Simulation summary

- PtRu3La2 (R-3m, #166): BEEF-vdW V/N 19.6 Å³ per atom
- Sn3NiSr (I4mm, #107): DFT-PBEsol V/N 24.0 Å³ per atom [observed: volume 24.44 Å³/atom (diffraction)]
- ordered Mg0.25Zn0.25Cd0.5S0.5Se0.5 (Pm, #6): DFT-PBEsol electron effective mass 0.13 m0
- Al4CS4 (Cmc21): MACE-MPA-0+D3(BJ) (machine-learned potential) V/N 19.3 Å³ per atom
- MgBa2S2I2 (I4/mmm, #139): PET-OMat-S+D3(BJ) (machine-learned potential) ΔE_f -2.02 eV atom⁻¹
- Tl4O4Cl2IBr (Fmm2): SOGGA11 electron effective mass 0.32 m0
- GaInO3 (Cmc2_1, #36), +0.75% uniaxial strain along [100]: HSE06+D3(BJ) frequency of the lowest Γ-point optical mode (negative values denote imaginary frequencies) 75.12 1/cm
- YZnMg (P-62m, #189): r2SCAN-L V/N 23.5 Å³ per atom
- TaBa2ScO6 (Amm2, #38): sX-LDA calculated lowest direct band-gap energy E_dir 2.666 eV [observed: TaBa2ScO6 (Fm-3m): band gap 4.66 eV (powder, diffuse reflectance)]
- Ag2Ba2S2Se (C2/m, #12), +1.5% biaxial strain in the (001) plane: N12 V/N 28.8 Å³ per atom
- Zn2AgNi2Ca (P-3m1, #164): HSE03 V/N 17.0 Å³ per atom
- Zn2LaBaGe2 (P-3m1, #164), on the lattice of BaLaZn2Si2: DFT-PBEsol intrinsic resistivity at 300 K 88.5 μΩ-cm
- In2Al3Sb5 (R3m): DFT-HSE06 calculated E_g 1.23 eV
- Au2YMg (Fm-3m, #225): LAK (remark: doubtful: it includes the strain energy of another functional's geometry) ΔE_f -0.74 eV atom⁻¹
- Zr2TiNi (P4mm): DFT-PBEsol frequency of the lowest Γ-point optical mode (negative values denote imaginary frequencies) 108.6 1/cm, 300 K lattice-scattering resistivity in the basal plane 62.45 μΩ-cm, phonon-limited resistivity along the c axis at 300 K 93.49 μΩ-cm, electron-phonon coupling constant λ 0.882, 300 K electron mean free path 1.997 nm
- Ta3CN2 (P-62m, #189): r2SCAN+D3(BJ)-ATM ΔE_f -1.05 eV atom⁻¹
- HgAg4 (Immm, #71): DFT-PBEsol ΔE_f 0.00 eV atom⁻¹
- Sn (Pbam, #55): MS-PBEl calculated E_g 0.00 eV [observed: Sn (α, Fd-3m): band gap 0.0 eV (0 K)]
- Al3BNP3 (Cm, #8): MACE-MPA-0 (machine-learned potential) (remark: without LO-TO splitting) ω_max(Γ) 637 1/cm
- ordered In0.25Ga0.75Sb0.25As0.75 (Amm2, #38), at 0.5 GPa: DFT-r2SCAN (remark: without LO-TO splitting) ω_max(Γ) 254 1/cm
- Pb3TeO4I2 (Amm2): DFT-r2SCAN unit cell dimension a 5.729 Å, lattice constant b 5.749 Å, unit cell dimension c 13.82 Å, theoretical density 7.787 g/cm^3, average distance from each atom to its closest neighbor 2.456 Å [observed: Pb3TeO4I2 (tetragonal): density 7.73 g/cm³ (powder, X-ray density)]
- BiInS3 (P21/m): r2SCAN-L (remark: doubtful: it includes the strain energy of another functional's geometry) ΔE_f -0.60 eV atom⁻¹
- MgHgS2 (Pmn21), on the lattice of MgHgSe2: DFT-PBEsol (remark: without LO-TO splitting) ω_max(Γ) 306 1/cm
- W2V2O11 (R-3m, #166): r2SCAN+D3(BJ) calculated lowest direct band-gap energy E_dir 0.987 eV